{"compound": "WTi3C4", "space_group": "No. 25", "method": "DFT-PBEsol", "remark": "without LO-TO splitting", "highest phonon wavenumber at q = 0 (without LO–TO splitting) [1/cm]": 685}
{"compound": "CaPtSiGe2", "space_group": "I4mm", "system": "+2.4% biaxial strain in the (110) plane", "method": "DFT-r2SCAN", "remark": "without LO-TO splitting", "highest phonon wavenumber at q = 0 (without LO–TO splitting) [1/cm]": 359}
{"compound": "SrPdP", "space_group": "No. 109", "system": "-1.5% [100] uniaxial strain", "method": "DFT-PBEsol", "remark": "without LO-TO splitting", "highest phonon wavenumber at q = 0 (without LO–TO splitting) [1/cm]": 315}
{"compound": "delafossite CuAlO2", "space_group": "No. 166", "system": "+1% (10-10) biaxial strain", "method": "DFT-r2SCAN", "remark": "without LO-TO splitting", "highest phonon wavenumber at q = 0 (without LO–TO splitting) [1/cm]": 756, "experimental value": "unstrained CuAlO2 (rhombohedral delafossite, R-3m): highest zone-centre phonon 767.2 cm⁻¹ (Raman spectroscopy)"}
{"compound": "Y3CoAl3Si2", "space_group": "P-62m", "method": "DFT-PBEsol", "remark": "without LO-TO splitting", "highest phonon wavenumber at q = 0 (without LO–TO splitting) [1/cm]": 345}
{"compound": "Ti2CSi MAX phase", "system": "+1% (0001) biaxial strain", "method": "DFT-HSE06", "remark": "without LO-TO splitting", "highest phonon wavenumber at q = 0 (without LO–TO splitting) [1/cm]": 644}
{"compound": "Fr3CsBr4I4", "space_group": "No. 38", "method": "DFT-HSE06", "remark": "without LO-TO splitting", "highest phonon wavenumber at q = 0 (without LO–TO splitting) [1/cm]": 214}
{"compound": "Hf4InPC2", "space_group": "No. 187", "method": "DFT-HSE06", "remark": "without LO-TO splitting", "highest phonon wavenumber at q = 0 (without LO–TO splitting) [1/cm]": 565}
{"compound": "Ti2CN4", "space_group": "No. 164", "method": "DFT-PBEsol", "remark": "without LO-TO splitting", "highest phonon wavenumber at q = 0 (without LO–TO splitting) [1/cm]": 2097}
{"compound": "Cs2Na2HgAs2", "space_group": "No. 166", "method": "DFT-HSE06", "remark": "without LO-TO splitting", "highest phonon wavenumber at q = 0 (without LO–TO splitting) [1/cm]": 237}
{"compound": "SrInO6I", "space_group": "No. 149", "system": "at the lattice parameters of RaInO6I", "method": "DFT-PBEsol", "remark": "without LO-TO splitting", "highest phonon wavenumber at q = 0 (without LO–TO splitting) [1/cm]": 634}
{"compound": "hcp Cd", "method": "DFT (LDA)", "remark": "doubtful: it relaxed to a cell whose proportions differ from the given one's by over 8%; without LO-TO splitting", "highest phonon wavenumber at q = 0 (without LO–TO splitting) [1/cm]": 122}
{"compound": "CsPbInCl6", "space_group": "No. 149", "method": "MACE-MPA-0 (machine-learned potential)", "remark": "without LO-TO splitting", "highest phonon wavenumber at q = 0 (without LO–TO splitting) [1/cm]": 252}
{"compound": "HfRhPtGa", "space_group": "I-4m2", "method": "DFT-PBEsol", "remark": "without LO-TO splitting", "highest phonon wavenumber at q = 0 (without LO–TO splitting) [1/cm]": 201}
{"compound": "ordered ZnSn0.5Si0.5As2", "space_group": "No. 121", "system": "+1.6% (001) biaxial strain", "method": "DFT-PBEsol", "remark": "without LO-TO splitting", "highest phonon wavenumber at q = 0 (without LO–TO splitting) [1/cm]": 389}
{"compound": "In2Al3Sb5", "space_group": "I-4m2", "method": "DFT-r2SCAN", "remark": "without LO-TO splitting", "highest phonon wavenumber at q = 0 (without LO–TO splitting) [1/cm]": 326}
{"compound": "NaLi2V3O6", "space_group": "No. 8", "method": "DFT-r2SCAN", "remark": "without LO-TO splitting", "highest phonon wavenumber at q = 0 (without LO–TO splitting) [1/cm]": 731}
{"compound": "Ca2NiPd", "space_group": "No. 225", "method": "HSEsol", "remark": "doubtful: a missing or small moment may come from starting with too little spin, or none; without LO-TO splitting", "highest phonon wavenumber at q = 0 (without LO–TO splitting) [1/cm]": 223}
{"compound": "AgAuS2", "space_group": "C2/m", "system": "+1% uniaxial strain along [100]", "method": "r2SCAN+D3(BJ)", "remark": "without LO-TO splitting", "highest phonon wavenumber at q = 0 (without LO–TO splitting) [1/cm]": 328}
{"compound": "Cd5MgS4Se2", "space_group": "P-3m1", "method": "DFT-r2SCAN", "remark": "without LO-TO splitting", "highest phonon wavenumber at q = 0 (without LO–TO splitting) [1/cm]": 323}
{"compound": "Ti2WRu", "space_group": "No. 225", "method": "DFT-PBEsol", "remark": "without LO-TO splitting", "highest phonon wavenumber at q = 0 (without LO–TO splitting) [1/cm]": 280}
{"compound": "BaMgZn2", "space_group": "Amm2", "method": "MACE-MPA-0 (machine-learned potential)", "remark": "without LO-TO splitting", "highest phonon wavenumber at q = 0 (without LO–TO splitting) [1/cm]": 176}
{"compound": "V2IrC", "space_group": "No. 160", "system": "under uniaxial strain of +1% in the [11-20] direction, other dimensions fixed", "method": "DFT-PBEsol", "remark": "without LO-TO splitting", "highest phonon wavenumber at q = 0 (without LO–TO splitting) [1/cm]": 752}
{"compound": "SiTe", "space_group": "Cmc21", "method": "PET-OMAD-S+D3(BJ) (machine-learned potential)", "remark": "doubtful: it relaxed to a cell whose proportions differ from the given one's by over 8%; without LO-TO splitting", "highest phonon wavenumber at q = 0 (without LO–TO splitting) [1/cm]": 522}
{"compound": "CaScLi2Ga2", "space_group": "No. 164", "system": "ε_biax = +4.5% in the (0001) plane, all other strains zero", "method": "DFT-HSE06", "remark": "without LO-TO splitting", "highest phonon wavenumber at q = 0 (without LO–TO splitting) [1/cm]": 340}
{"compound": "ordered RbAgSe0.5Te0.5", "space_group": "No. 187", "method": "DFT-r2SCAN", "remark": "without LO-TO splitting", "highest phonon wavenumber at q = 0 (without LO–TO splitting) [1/cm]": 155}
{"compound": "AgPdH3", "space_group": "No. 194", "system": "at the lattice parameters of KPdH3", "method": "MACE-MPA-0 (machine-learned potential)", "remark": "without LO-TO splitting", "highest phonon wavenumber at q = 0 (without LO–TO splitting) [1/cm]": 1430}
{"compound": "Mo2RuNi", "space_group": "No. 123", "method": "DFT-r2SCAN", "remark": "without LO-TO splitting", "highest phonon wavenumber at q = 0 (without LO–TO splitting) [1/cm]": 240}
{"compound": "SrYZn2Si2", "space_group": "No. 164", "method": "DFT-PBEsol", "remark": "without LO-TO splitting", "highest phonon wavenumber at q = 0 (without LO–TO splitting) [1/cm]": 339}
{"compound": "MnSTe", "space_group": "F-43m", "method": "DFT-PBEsol", "remark": "without LO-TO splitting", "highest phonon wavenumber at q = 0 (without LO–TO splitting) [1/cm]": 479}
{"compound": "ordered Hf0.5Zr1.5Zn", "space_group": "No. 99", "method": "DFT-PBEsol", "remark": "without LO-TO splitting", "highest phonon wavenumber at q = 0 (without LO–TO splitting) [1/cm]": 192}
{"compound": "KRhSe2", "space_group": "No. 160", "system": "+1.5% (0001) biaxial strain", "method": "rev-vdW-DF2", "remark": "without LO-TO splitting", "highest phonon wavenumber at q = 0 (without LO–TO splitting) [1/cm]": 220}